DFT results

1. AuZr(101) surface in P4/mmm, film 9.8 angstroms in thickness: MACE-MPA-0 (machine-learned potential) specific surface energy 1.29 J/m²
2. I2S2Zr in P-1: DFT (LDA) conduction-band effective mass 1.67 mₑ
3. MgPdPt4Sb in P4/mmm, neutral Sb_Pd center, pure-element reservoirs, 28-atom supercell: DFT-HSE06 (remark: doubtful: it includes the strain energy of another functional's geometry) formation energy E_f 0.32 eV
4. Co2PtTe6(11-20) surface in P-31m, film 13.4 angstroms in thickness: DFT-r2SCAN electron work function 5.18 eV
5. B2KO6Ta in Pmn2_1, S_O center (site 2 of 4), 1 of 24 replaced: TASK calculated largest gap near EF 3.897 eV, calculated ε(lowest unoccupied) − ε(highest occupied) 3.897 eV
6. SrHfO3 in Pnma, K substituting for Sr, 1 in 8: DD-r2SCANH (remark: doubtful: the run may have ended in a false, metastable or unconverged electronic or spin state) calculated largest gap near EF 6.047 eV, calculated ε(lowest unoccupied) − ε(highest occupied) 0.000 eV [expt.: SrHfO3 (Pnma): band gap = 6.1 eV (film, spectroscopic ellipsometry)]
7. O12Se3W in C2: DFT-r2SCAN E_mix (ref. SeO3 and WO3, both P6322) -12.05 meV/atom
8. CaCl6CsSb in P312, Pb_Sb center, doped with 25% lead: DFT-PBEsol calculated largest gap near EF 3.283 eV, calculated ε(lowest unoccupied) − ε(highest occupied) 0.199 eV
9. Y2Sc3AlN6 in C2, Hf substituting for Sc (site 2 of 3), 1 in 9: DFT-r2SCAN unit cell dimension a 5.638 Å, lattice parameter b 9.738 Å, unit cell dimension c 5.602 Å, average distance from the impurity site to the 6 nearest atoms 2.232 Å, per-atom volume change ΔV/V0 -0.059 %
10. BaAg2HfSe4 in I222, (001) surface, 12.8 Å film: DFT-r2SCAN conduction band minimum below the vacuum level 3.66 eV
11. β-tungsten(110) surface, film 15.1 angstroms in thickness: MACE-MPA-0 (machine-learned potential) specific surface energy 3.42 J/m² [expt.: W (bcc, Im-3m): mean surface energy = 2.8 J/m²]
12. Cl4Cs2F2Mn(100) surface in I4/mmm, film 3.4 angstroms in thickness: PBEsol+DMFT calculated electronic band gap 2.03 eV
13. Ge2PdY(010) surface in P2_1/m, film 8.5 angstroms in thickness: DFT-r2SCAN DOS within ~0.2 eV of EF 0.454 states/eV per atom
14. Y2Ga6As7N in Amm2: DFT-r2SCAN atomic volume 22.0 Å^3/atom
15. B4Mo3V3 in C2, Zr_V center (12-fold site), 1 of 9 replaced: DFT-r2SCAN DOS within ~0.4 eV of EF 0.411 states/eV per atom
16. tetragonal BiOBr in P4/nmm: r2SCAN+D3(BJ) unit cell dimension a 3.923 Å, unit cell dimension c 8.166 Å [expt.: a = 3.926, c = 8.103 Å (PbFCl type, 298 K)]
17. WAs2 in Cmc21, (010) surface, 11.7 Å film: vdW-DF2 electron work function 5.07 eV
18. Ta2Nb9 in C2/m, (001) surface, 12.4 Å film: DFT-PBEsol DOS within ~0.2 eV of EF 1.278 states/eV per atom
19. CeRh2Ge2 in I4/mmm, (100) surface, 4.1 Å film: DFT-r2SCAN (remark: doubtful: it includes the strain energy of another functional's geometry) specific surface energy 1.53 J/m²
20. In2Ni2Sr, (001)-oriented film, ca. 10 Å thick, in the ordered crystal's own setting: DFT-r2SCAN electron work function 4.07 eV
21. Sr2Ca2In2N in I41/amd: DFT-PBEsol calculated electronic band gap 0.00 eV
22. Ca6SeS5 in C2/m: DFT-r2SCAN compression modulus 60 GPa
23. ilmenite-type ZnGeO3 in R-3, (10-11) surface, 16.5 Å film: DFT (LDA) calculated electronic band gap 1.79 eV
24. LaInAl in P31m, Ag substituting for In, 1 in 9: DFT-r2SCAN DOS within ~0.4 eV of EF 0.560 states/eV per atom